Simulation summary

[LDA] ZrTiO4 (zirconium titanate) (Cmmm), +1.5% [001] uniaxial strain: theoretical band gap = 2.14 eV [experiment: unstrained ZrTiO4 (alloy, Pbcn): band gap 3.65 eV (diffuse reflectance at room temperature)]
[GW (G0W0@PBE)] CaZrO3 (calcium zirconium trioxide) (P3m1): theoretical band gap = 5.34 eV
[HSE06@PBE] Ge3Si3N8 (R3), -1.2% biaxial strain in the (0001) plane: theoretical band gap = 4.49 eV
[LDA] TiPt3SSe7 (Pm), +2.4% [010] uniaxial strain, lateral dimensions fixed: theoretical band gap = 0.00 eV
[HSE06@PBE] Na2SeO (P31m): theoretical band gap = 1.78 eV
[rev-vdW-DF2] HfSnS4 (P-3m1), +1.6% uniaxial strain along [11-20]: theoretical band gap = 0.87 eV
[HSE06@PBE] InGa2PAs2 (Imm2), -3% biaxial strain parallel to (001), zero out-of-plane strain: theoretical band gap = 1.45 eV
[HSE06@PBE] SnSiO4 (I41md), +2.4% biaxial strain parallel to (001), zero out-of-plane strain: theoretical band gap = 3.98 eV
[r²SCAN+D3(BJ)] TiSiO4 (titanium orthosilicate) (Cmmm): theoretical band gap = 1.50 eV
[GW (G0W0@PBE)] CaHfO3 (calcium hafnium oxide) (Pm-3m), lattice fixed to that of SrHfO3: theoretical band gap = 4.87 eV
[LDA] In3AlN4 (Pm), -2% [100] uniaxial strain: theoretical band gap = 0.49 eV
[HSEsol] Cd4ZnSe5 (I-4m2), -0.8% [001] uniaxial strain: theoretical band gap = 1.49 eV
[LDA] CSi3 (P3m1), shear strain of +1.8% between the [0001] and [1-100] directions: theoretical band gap = 0.00 eV
[PBE0@PBE] BC8 carbon, biaxial ε∥ = +1.2%, (110) plane: theoretical band gap = 4.33 eV [experiment: unstrained C (diamond, Fd-3m): band gap 5.3 eV (300 K)]
[HSE03] MgZnGe4O10 (Amm2): theoretical band gap = 3.14 eV
[PBE] SrTiO3 (strontium titanium trioxide) (P4mm): theoretical band gap = 1.88 eV [experiment: SrTiO3 (Pm-3m): band gap 3.2 eV (bulk)]